Simulation summary

## BaCaZnSe3 (P21/m)
MACE-MPA-0 (machine-learned potential) results
atomic volume: 28 Å3/atom

## Ti3Si3CN5 (P3m1)
DFT (PBEsol) results
enthalpy of formation: -1.0 eV atom⁻¹

## Hf₅N₄ (I4/m), -2.4% biaxial strain in the (110) plane
DFT (r2SCAN) results
calculated electronic band gap: 0.0 eV

## Ni₈As₂P (C2/m), +1.6% biaxial strain in the (001) plane
DFT (r2SCAN) results
calculated electronic band gap: 0.0 eV

## PdNi₂Co (P4/mmm)
DFT (PBEsol) results
average DOS within approximately ±0.2 eV of the Fermi level: 1.119 states/eV per atom
average v_F: 3.094 10⁵ m/s
spin polarization near the Fermi level: -65.88 %
largest atomic spin magnetic moment: 1.767 μB
E_MCA (positive: easy axis, negative: easy plane): -0.035 meV atom⁻¹
uniaxial magnetocrystalline anisotropy constant K_u (positive for easy axis): -0.480 MJ/m³

## MoSi2-type AlCr₂, -1% uniaxial strain along [100]
DFT (r2SCAN) results
unit cell dimension c: 8.664 angstrom
D_calc: 5.897 g cm⁻³
mean nearest-neighbour distance: 2.438 angstrom
min. Cr–1NN distance: 2.350 angstrom
longest Cr bond length in the first coordination shell: 2.350 angstrom
average transverse strain: 0.272 %
experiment: unstrained AlCr2 (I4/mmm): density = 5.633 g/cm³ (X-ray); unstrained AlCr2 (tetragonal MoSi2 type, I4/mmm): a = 3, c = 8.65 Å (298 K, powder neutron diffraction)

## Li₄Y₃Ge₄ (Immm), on the lattice of Y3Cu4Ge4
hybrid DFT (HSE06) results
calculated electronic band gap: 0.0 eV

## BiLiO₂ (P4/nmm)
DFT-LDA results
conduction-band effective mass: 0.18 mₑ

## Ni5GaP (P4/mmm), +0.8% biaxial strain in the (100) plane
r²SCAN+rVV10 results
calculated electronic band gap: 0.0 eV

## Hf3Fe (Cmcm)
DFT (r2SCAN) results
unit cell dimension a: 3.218 angstrom
cell parameter along the b axis: 10.82 angstrom
unit cell dimension c: 8.753 angstrom
D_calc: 12.89 g cm⁻³
mean nearest-neighbour distance: 2.554 angstrom
minimum Fe–neighbor distance d_min: 2.541 angstrom

## ZnAg₂SiS₄ (Pc), -1.5% uniaxial strain along [010]
DFT (PBEsol) results
reciprocal of the direction-averaged inverse hole effective mass: 0.790 mₑ
energy difference ΔE with respect to the unstrained lattice: 0.849 meV atom⁻¹
σ_uniaxial (tensile > 0): -0.834 GPa

## Zn₄CuIr₃La₂ (P-4m2)
DFT (PBEsol) results
C44: 29.20 GPa
ν_VRH: 0.392
polycrystalline longitudinal elastic wave velocity v_l: 3.845 km s⁻¹
speed of sound (shear waves, polycrystal): 1.619 km s⁻¹
Θ_D (elastic): 208.2 K